| Compound | Space group | System | Method | Remark | Result | lab value |
|---|---|---|---|---|---|---|
| wolframite-type nickel molybdate | - | -2.4% uniaxial deformation along [100] | GGA-PBEsol | not the ground state | magnetic moment 0.33 Bohr magnetons per atom | - |
| Zn$_7$S$_6$Te | Imm2 | - | GGA-PBEsol | - | ΔH$_f$ -0.74 eV atom⁻¹ | - |
| yttrium pyrogermanate | C2/m | (001) biaxial strain, ε = +2% | DFT-LDA | - | V/N 13.7 A^3/atom | unstrained Y2Ge2O7 (P43212): volume = 13.01 Å³/atom (295 K, diffraction) |
| ordered HgS$_{0.2}$Te$_{0.8}$ | Imm2 | - | Stillinger-Weber (force field) | - | frequency of the lowest Γ-point optical mode (negative values denote imaginary frequencies) 33.32 cm⁻¹ | - |
| AuNi$_5$Sn$_2$ | I4/mmm | - | GGA-PBEsol | - | C$_{44}$ 94.69 GPa; polycrystalline Poisson's ratio ν (Hill average) 0.333; longitudinal sound speed in the polycrystalline material 4.910 km s⁻¹; transverse acoustic velocity v$_T$ in polycrystalline form 2.457 km s⁻¹; Debye characteristic temperature from elastic data 345.3 K | - |
| ordered HgS$_{0.25}$Te$_{0.75}$ | Pmm2 | - | r²SCAN | - | ΔH$_f$ -0.19 eV atom⁻¹ | - |
| Mo$_5$Ru$_3$ | Cmmm | fixed Ta$_5$Ru$_3$ cell | SCAN+rVV10 | - | calculated energy gap 0.00 eV | - |
| MgBeSn2P2As2 | P1 | - | GGA-PBEsol | doubtful | one-third of the trace of the high-frequency dielectric tensor 12.07; orientationally averaged refractive index in the long-wavelength limit 3.474 | - |
| Sc$_2$In$_2$YN$_5$ | R-3m | - | PET-OMAD-S (machine-learned potential) | - | Voigt–Reuss–Hill shear modulus 110.6 GPa; VRH Young's modulus 274.9 GPa; C$_{11}$ 339.9 GPa; C$_{12}$ 106.6 GPa; C$_{13}$ 92.90 GPa; C$_{33}$ 339.3 GPa | - |
| BaMgSe$_2$ | P6$_3$/mmc | - | HSE | - | frequency of the lowest Γ-point optical mode (negative values denote imaginary frequencies) 47.04 cm⁻¹ | - |
| Nb2Se5 | C2/c | - | HSE12s | - | calculated energy gap 0.28 eV | - |
| Cd$_2$HgSeS$_2$ | Imm2 | - | r2SCAN+D3(BJ) | - | calculated energy gap 0.68 eV | - |